ZnLiPO4 in No. 82 (+0.5% uniaxial strain along [100]) was studied in optB88-vdW+U, where its atomic volume equals 12 Å³ per atom. Experiment gives unstrained ZnLiPO4 (Cc) a volume of 11.97 Å³/atom (diffraction). HfSe2I2 in No. 12 was studied in DSH, where its computed min. direct gap equals 2.645 eV. AgLa in No. 63 was studied in BEEF-vdW, where its lowest Γ-point phonon frequency excluding acoustic modes (imaginary reported as negative) equals 35.96 1/cm. rhombohedral NaN3 (started as R3m) was studied in WC, where its ΔH_f equals -0.1 eV per atom. In experiments on it, the formation enthalpy is 5.1 kcal/mol. GaAl2In3Sb6 in No. 157 (-0.75% biaxial strain in the (0001) plane) was studied in HSE06, where its computed min. direct gap equals 0.814 eV, its energy relative to the unstrained structure equals 1.261 meV per atom and its average in-plane stress (σ_xx + σ_yy)/2 (tensile > 0) equals -0.850 GPa. Within PET-OMAD-S (machine-learned potential), InCu2Sn4 in R-3m (-1% biaxial strain in the (11-20) plane) (remark: without LO-TO splitting) is found to have an ω_max(Γ) of 165 1/cm. Within PBEsol, InBNAs in No. 160 is found to have a lowest Γ-point phonon frequency excluding acoustic modes (imaginary reported as negative) of 103.9 1/cm. Within HISS, YTlTe2 in No. 160 is found to have an electron effective mass of 0.45 m0. Within r2SCAN, Sc3LaS4 in No. 221 is found to have a density of states N(E) averaged over approximately E_F ± 0.2 eV of 0.576 states/eV per atom. InGaAsSb in No. 156 (+1.5% biaxial strain in the (11-20) plane, other dimensions held) was studied in PBEsol, where its energy relative to the unstrained structure equals 4.931 meV per atom and its average in-plane stress (σ_xx + σ_yy)/2 (tensile > 0) equals 1.792 GPa. SnSr3BaGe3 in No. 25 was studied in PET-MAD-S 1.6 (machine-learned potential), where its lowest Γ-point phonon frequency excluding acoustic modes (imaginary reported as negative) equals 43.97 1/cm. Within PET-OMat-S (machine-learned potential), Cd4BeSSe4 in No. 160 is found to have a lowest Γ-point phonon frequency excluding acoustic modes (imaginary reported as negative) of 26.94 1/cm.